Simulation summary

Within DFT-PBEsol, orthorhombic BaO6SrZr2 (No. 38) ((001) in-plane biaxial strain of +3%) (remark: doubtful) is found to have a harmonic average of the effective mass of holes over crystal directions of 1.270 m0.

Within MACE-MPA-0 (machine-learned potential), tetragonal AgBiCl6Cs2 (No. 123) (remark: without LO-TO splitting) is found to have a highest-frequency Γ mode without LO–TO splitting of 232 cm⁻¹. Experimentally, AgBiCl6Cs2 (Fm-3m) has a highest zone-centre phonon of 282 cm⁻¹ (powder, Raman).

Pd was studied in DFT (LDA), where its elastic modulus C44 equals 85.86 GPa, its Poisson's ratio (Voigt–Reuss–Hill average) equals 0.390, its longitudinal wave velocity of the polycrystalline aggregate equals 4.965 km s⁻¹, its aggregate shear-wave velocity VS equals 2.112 km s⁻¹ and its Debye temperature from elastic constants equals 294.4 K. When Pd (Fm-3m) is measured, the C44 is 71.7 GPa (single crystal), the Poisson's ratio is 0.39 (fcc), the longitudinal speed of sound is 4.599 km/s (298 K, quasi-isotropic), the transverse speed of sound is 1900 m/s (fcc) and the Debye temperature is 275 K (fcc, 298 K, calorimetric).

Within LDA+U, Sr3ZrTiRuO9 (P3m1) (-2.4% uniaxial strain along [0001]) is found to have a maximum atom-resolved spin moment of 1.330 μ_B.

Within DFT-PBE, rhombohedral C2CrTa2 (No. 166) (spin polarization neglected) (remark: doubtful: it includes the strain energy of another functional's geometry) is found to have a total energy with respect to the ferromagnetically initialized calculation of 189.8 meV per Cr atom.

tetragonal Co2FeNi (No. 123) ((100) in-plane biaxial strain of +0.5%) was studied in revTPSS, where its magnetic moment equals 1.6 μ_B/atom.

rhombohedral ClHNa2 (No. 166) was studied in DFT-PBE, where its compression modulus equals 22 GPa.

Within DFT-r2SCAN, orthorhombic Al2InN8Sc3Y2 (No. 25) (+3.6% [100]/[010] shear strain) is found to have a harmonic average of the effective mass of holes over crystal directions of 0.450 m0, a ΔE vs. the undeformed cell of 7.308 meV per atom and a shear stress component of 5.558 GPa.

hexagonal Ag2Ba2BiP (No. 187) was studied in PW91 (remark: doubtful), where its D(E) averaged from about 0.2 eV below to about 0.2 eV above EF equals 0.075 states/eV per atom.

Within revTPSS, HfZrW2Re2 (Imm2) is found to have a D(E) averaged from about 0.2 eV below to about 0.2 eV above EF of 0.626 states/eV per atom.

rhombohedral F3In (No. 167) was studied in DFT-PBEsol, where its elastic modulus C44 equals 35.45 GPa, its Poisson's ratio (Voigt–Reuss–Hill average) equals 0.084, its longitudinal wave velocity of the polycrystalline aggregate equals 3.056 km s⁻¹, its aggregate shear-wave velocity VS equals 2.059 km s⁻¹ and its Debye temperature from elastic constants equals 271.8 K.

monoclinic Mo4S3Se4Te (No. 6) (ε_[010] = +1%, uniaxial) was studied in HSE06@PBE, where its calculated minimum direct band gap equals 1.590 eV.

Ge7Si (P3m1) (-0.75% uniaxial strain along [11-20]) was studied in Tersoff (force field), where its V/N equals 22 Å³ per atom.

trigonal Ge2InScTe5 (No. 156) (external pressure of 4 GPa) was studied in optB88-vdW, where its calculated bandgap energy equals 0.0 eV.

Within DFT-r2SCAN, orthorhombic CuF5KNi (No. 74) is found to have a magnetic moment of 0.1 μ_B/atom.

Within PET-MAD-S 1.6 (machine-learned potential), Re2Cr (P-3m1) (+1.2% biaxial strain in the (10-10) plane) is found to have a V/N of 14 Å³ per atom.